the fcc Al(111) / CsCl-type IrAl(110) junction (listed from the bottom up, matched at 13:7 surface cells, strained by up to 1.1%, close-packed rows parallel) was studied in DFT (r2SCAN) (remark: this method missed its lab check; an idealized interface), where its work of adhesion of IrAl on Al equals 2.87 J/m2.
Within DFT (r2SCAN), a Zn atom (bonded to 4 O; 2.66 Å from the defect) at interstitial H (charge +1; as a hydroxyl; nearest metals Ga at 2.4 Å, Ga at 2.6 Å, Zn at 2.7 Å, Zn at 2.9 Å and In at 3.2 Å) in low-density a-InGaZnO₄ model with ρ = 4.75 g·cm⁻³ (remark: such values missed their lab check; a learned potential made the glass) is found to have a C_Q(⁶⁷Zn) of 31.5 MHz and an EFG asymmetry parameter η of 0.20.
Within r2SCAN+rVV10//rev-vdW-DF2, the dissociation of adsorbed AlH(CH₃) into adsorbed AlH and CH₃ on the Al-terminated RuAl(100) surface (remark: this method puts whole depositions too far uphill) is found to have a ΔE_rxn (species adsorbed separately) of 0.44 eV.
An O atom (neighbours In at 2.07 Å (which has 3 O), Zn at 2.09 Å (4 O), In at 2.12 Å (5 O), In at 2.23 Å (6 O); 3.03 Å from the defect) at an O vacancy (charge +1; the missing O was bonded to 2 In and 1 Zn; nearest metals In at 1.5 Å, In at 2.5 Å, Zn at 2.7 Å, Ga at 3.2 Å and In at 3.5 Å) in amorphous In-Ga-Zn oxide (In:Ga:Zn = 3:1:1) was studied in DFT (r2SCAN) (remark: a learned potential made the glass; this form is never the stable one in HSE06), where its local s spin magnetization inside the PAW sphere equals 0.006 electrons and its atomic p spin population (PAW sphere) equals 0.073 electrons.
H₂ on the chlorinated monoclinic HfO₂ (-111) surface (Cl: 2.3 terminal, 6.9 bridging per nm²) (coverage 0.76 × 10¹⁴ cm⁻², molecular state) was studied in r2SCAN+rVV10, where its net QTAIM charge of the adsorbate equals 0.00 e and its shift in the local vacuum level above the surface upon adsorption equals -0.01 eV.
Within ωB97X-D3(BJ), the transition state of the gas-phase reaction Si(CH3)3(N(CH3)2) + SiCl(OSiH3)3 → SiCl(CH3)3 + Si(OSiH3)3(N(CH3)2) (singlet path; second reactant: a molecular model of a chloride; surface modeled: silica) is found to have a length of the developing silicon–nitrogen bond of 1.82 Å and a BO_Mayer(Si–N) of the forming bond of 0.86.
The reaction O-[C3H9Si]* + HfCl4 → O-HfCl3* + [C3H9Si]Cl at a full inhibitor layer of (dimethylamino)trimethylsilane (bound by SiMe3(NMe2) + H* → SiC3H9* + C2H7N; 2.8 per nm²), less one molecule per cell, on OH-terminated amorphous SiO₂ (4.1 OH nm⁻²) (1.45 nm² supercell) was studied in r2SCAN+rVV10 (remark: one patch of a glass that a learned potential made; the slab has a lower form), where its Bader partial charge on the reacting O atom in the transition-state structure equals -1.57 e, its Bader partial charge on the reacting Si atom in the transition-state structure equals 2.84 e, its Bader partial charge on the reacting Hf atom in the transition-state structure equals 2.55 e and its Bader partial charge on the reacting Cl atom in the transition-state structure equals -0.65 e.
the gas-phase dissociation Ti(OiPr)2 → Ti(OiPr) + OiPr was studied in ωB97M-V//ωB97X-D3(BJ) (remark: not checked against measurements; a ground state's spin is unsure), where its 0 K bond dissociation energy equals 4.96 eV.
Ta at the Σ7 (321)/[-111] symmetric tilt GB in bcc Mo (substitutional at a Mo site 3.3 Å from the GB plane, one solute per 0.93 nm²) was studied in DFT (r2SCAN) (remark: this method missed its lab check), where its energy of the segregated solute minus that of the solute on a substitutional site in bulk Mo equals 0.10 eV.
a (11-24) twin boundary in MoP with the WC structure was studied in DFT-PBEsol (remark: not checked against measurements), where its interfacial energy of the grain boundary equals 1.811 J/m2.
the gas-phase reaction Ti(CH3)2Cp2 → TiCp2 + C2H6 was studied in transition-state theory on ωB97M(2)//PBE0-D3(BJ) with Lindemann falloff (remark: the same calculation in ωB97M-V missed its lab check on main-group rates; the products need a change of spin), where its log₁₀ of the unimolecular rate constant k_uni (s⁻¹) at 300 °C in 100 Pa of N₂ equals -1.8.
Within ωB97M-V//ωB97X-D3(BJ), the gas-phase dissociative electron attachment e⁻ + PdOF → PdF + O⁻ (remark: not checked against measurements; unsure, as CCSD(T) disagrees) is found to have a thermochemical threshold at 0 K of 1.04 eV.
Within PBEsol ΔSCF on r2SCAN+rVV10 geometries, a Hf atom (bonded to 4 I, and to 2 Si and 2 Ti of the surface) of intact adsorbed HfI4 on pristine C54 TiSi₂(001) (at a coverage of 0.64/nm²) (remark: its lab check passed, but had no case like this; the thin slab distorts; the surface is metastable, as it has a lower form; its calibration, in a metal, may not carry over; less sure for a transition metal in a compound) is found to have a Hf 4f7/2 BE (vs. EF, one-point calibration to experiment) of 15.03 eV.
NiO (R-3m) was studied in rev-vdW-DF2 (remark: open d shells are described poorly without a U; only collinear orders in a small cell were searched), where its net magnetic moment per f.u. equals 0.00 μB and its maximum local magnetic moment equals 1.31 μB. Experimentally, NiO (R-3m) has an ordered moment of 1.94 μB (for Ni, 2 K, neutron powder diffraction).
the Fd-3m germanium host with tin impurities at 3.12% occupancy of the Ge site (1.4×10²¹ cm⁻³) (neutral dopants on a regular lattice, r2SCAN cell of the dopant-free crystal, SOC off, L valley used for the CBM) was studied in LAK on r2SCAN geometries (remark: not checked against measurements), where its M_rms·V_cell for dopant scattering of electrons (q = 1.11 Å⁻¹, states 0.03 eV from Ec) equals 35 eV Å³.
Within r2SCAN-D4//ωB97X-D3(BJ), gaseous Si(CF3)3 (name: tris(trifluoromethyl)silicon) (remark: not checked against measurements) is found to have a vertical ionization potential of 10.20 eV, an adiabatic ionisation energy to the rearranged cation of 6.54 eV, an EA_v of 2.52 eV and an anion VDE of 3.99 eV.
gaseous SiH3(CH2tBu) (name: (neopentyl)silane) was studied in ωB97X-D3(BJ), where its q_Hirshfeld(Si) equals 0.29 e, its charge from Hirshfeld population analysis on each terminal H bound to the central Si equals -0.08 e and its Hirshfeld charge on the neopentyl ligand equals -0.05 e.
Within PBE0-D3(BJ)//ωB97X-D3(BJ), the gas-phase ion-pair formation e⁻ + Ni(CO)2(NCMe) → Ni(CO)(NCMe)⁻ + CO⁺ + e⁻ (NCMe: acetonitrile) (remark: not checked against measurements; the double hybrid and the other functionals disagree) is found to have a thermochemical threshold at 0 K of 14.89 eV.
Within LAK on r2SCAN geometries, a Ga atom (neighbours O at 1.81, 1.85 and 1.87 Å; H at 1.84 Å; nearest metal Zn at 2.83 Å; 1.79 Å from the defect) at an O vacancy holding one H (charge 0; as H on metal; the missing O was bonded to 2 Ga and 1 Zn; nearest metals Ga at 1.8 Å, Ga at 1.9 Å, Zn at 2.6 Å, Ga at 3.5 Å and Zn at 3.6 Å) in amorphous oxide with a metal composition of In:Ga:Zn = 1:3:2 (remark: a learned potential made the glass; this form is never the stable one in HSE06) is found to have a local s spin magnetization inside the PAW sphere of 0.041 electrons, an atomic p spin population (PAW sphere) of 0.046 electrons and a d component of the site-projected spin magnetisation (PAW sphere) of 0.009 electrons.
Within hybrid DFT (HSE06), a Si-on-C antisite (SiC) in 4H-SiC (quasi-cubic C site, spin moment 1 μB in charge state +1 and 0 μB in charge state 0) (remark: such values missed their lab check) is found to have a 0 K emission peak width (FWHM) for capture of a CBM electron by the +1 charge state of 0.42 eV.
A C atom (bonded to H, 2 C and Ru; one of 7 alike) of intact adsorbed Ru(EtCp)2 on bare monoclinic ZrO2(-111) (coverage 0.75 per nm²) was studied in HSE06 ΔSCF on r2SCAN+rVV10 geometries (remark: not checked against measurements), where its core-level C 1s binding-energy shift (relative to C bonded to H, 2 C and Ru in gaseous Ru(EtCp)2, 1.43, 1.43 and 2.18 Å from its heavy neighbours) equals 0.12 eV.
the reaction CH2C(C)CH2* → CH2C(C)CH* + H* on Ru(10-15) was studied in rev-vdW-DF2, where its length of the breaking C-H bond in the transition state equals 1.63 Å, its rigid-slab imaginary frequency at the first-order saddle point, given as a positive number equals 964 cm^-1, its Q_ads^TS (Bader, net) equals -0.89 e and its ZPE correction to the forward barrier equals -0.16 eV.
Within harmonic transition-state theory on RPBE//rev-vdW-DF2, dissociation of adsorbed SiClI₂ into adsorbed SiClI and an adsorbed I atom on Ni-terminated δ-Ni₂Si(100) (axes b < a < c) (remark: a bond is so stretched that an adsorbate may be little more than its pieces; the path may not begin at the reactant's pose; no saddle was found on the path) is found to have a log10 of the forward rate constant in s⁻¹ at 200 °C of 13.0, a log10 of the forward rate constant in s⁻¹ at 300 °C of 13.1 and a log10 of the forward rate constant in s⁻¹ at 400 °C of 13.1.
Within hybrid DFT (HSE06), Si on C's site near the interface of SiO2 on 4H-SiC(11-20) (3.7 Å into the 4H-SiC from interface 2, at a site bonded to 4 Si, Fermi level at the VBM of 4H-SiC, against Si and graphite) (remark: one site in one model; includes a wider rearrangement of the stack; not converged with the cell's size; its depth differs with its charge; not checked against measurements) is found to have a ΔEf, charge state +4 of -0.87 eV, a ΔEf, charge state +3 of -0.07 eV and a ΔEf, charge state +2 of 0.78 eV.
interstitial H in amorphous In-Ga-Zn oxide (In:Ga:Zn = 1:3:6) (154-atom sample no. 7, Fermi level at the conduction band minimum, against ½H2) was studied in hybrid DFT (HSE06) (remark: a learned potential made the glass; not checked against measurements; includes a lasting rearrangement of the glass), where its formation energy of a hydroxyl with two nearby trapped electrons at the most stable site in charge state -1 equals -0.08 eV.
Within optB88-vdW//rev-vdW-DF2, O₂* → 2 O* on O-precovered Ir(111) (5.8 O/nm²) (surface cell area 1.03 nm²) (remark: the same calculation in rev-vdW-DF2 missed its lab check on clean surfaces' barriers) is found to have an activation energy (Ea) relative to the adsorbed reactant state of 0.19 eV, a reverse activation barrier from the separately adsorbed products of 1.97 eV and a transition-state destabilisation relative to the clean surface, both energies referenced to the gas (positive = less stable) of 0.35 eV.
Within DFT (r2SCAN), layered hexagonal AlN alloyed with Lu (8.33% of the cation sublattice), flat layers imposed (epitaxially strained to the (0001) plane of the wurtzite phase at -3% biaxial strain, single Al₄₄Lu₄N₄₈ SQS) (remark: not checked against measurements) is found to have a film energy relative to the wurtzite-type film of 659.1 meV per formula unit.
Within optB88-vdW//rev-vdW-DF2, the (10-10) facet of hexagonal VSi₂ (P6₂22, #180) (outer planes as cut: Si/V2/Si/Si2 at depths of 0.0/0.7/1.4/2.0 Å) (remark: not checked against measurements) is found to have a work function Φ of 4.5 eV. As measured, VSi2 (P6222) has a work function of 3.2 eV (298 K).
Within harmonic transition-state theory on r2SCAN+rVV10//rev-vdW-DF2, the reaction star-C4* → CCC* + C* on Al-terminated θ-CuAl2(001) (star-C4: three bare carbon atoms around a fourth) (remark: the same calculation in rev-vdW-DF2 missed its lab check on barriers; the surface itself rearranges) is found to have a log10 of the forward rate constant in s⁻¹ at 200 °C of 6.1, a log10 of the forward rate constant in s⁻¹ at 300 °C of 7.4, a log10 of the forward rate constant in s⁻¹ at 400 °C of 8.3 and a log10 of the reverse rate constant in s⁻¹ at 300 °C, per site at unit coverages of -1.7.
Within ωB97M-V/SMD//B3LYP-D4, Si-O scission by HF(aq) + H₃O⁺(aq) in Si(OH)₃-OAl(OH)₂(H₂O) (Al silicate cluster) (associative mechanism, 3 additional explicit waters, preformed etchant complex at 1 mol/L) (remark: this method missed its lab check; includes the metal's uptake of water; the metal may hold too few waters; forms with a further bridge, which can be much lower, were left out) is found to have a G_rel of the reactant complex (RC) at 25 °C, with the infinitely separated reactants set to zero of -46.4 kJ/mol, a Gibbs free energy of the first transition state (Si-F bond formation) relative to the separated reactants at 25 °C of -4.0 kJ/mol, a relative free energy ΔG of the adduct IM1 at 25 °C (separated reactants taken as zero) of -9.9 kJ/mol, a ΔG(separated reactants → TS2) at 25 °C (H transfer) of 15.2 kJ/mol, a ΔG(IM2) relative to isolated reactants (adduct, T = 25 °C) of -26.1 kJ/mol and a G(TS3, Si-O breaking) − ΣG(isolated reactants) at 25 °C of -15.2 kJ/mol.
the Bi adatom defect in free-standing monolayer MoS₂ (2H phase) was studied in hybrid DFT (HSE06) (remark: lacks dispersion, which matters here; not checked against measurements), where its binding energy of the free neutral atom to the sheet (positive if bound) equals 0.05 eV.
Within r2SCAN+rVV10, one Ne atom in H-free amorphous silicon oxycarbide with 9 at.% C (Si₄₂C₁₀O₆₄ model) (solute at rest in its lowest-energy site in one amorphous cell, centred 3.03 Å from the nearest atom of the solute-free host, minimum solute–host separation r(Ne–O) = 3.04 Å) (remark: the glass is a bond-switching model) is found to have a highest harmonic eigenfrequency of the guest with the glass immobilised of 70 cm^-1, a harmonic vibrational frequency of the guest's 2nd highest mode with the glass atoms frozen of 50 cm^-1 and a 3rd largest harmonic wavenumber of the guest species with the host immobilized of 40 cm^-1.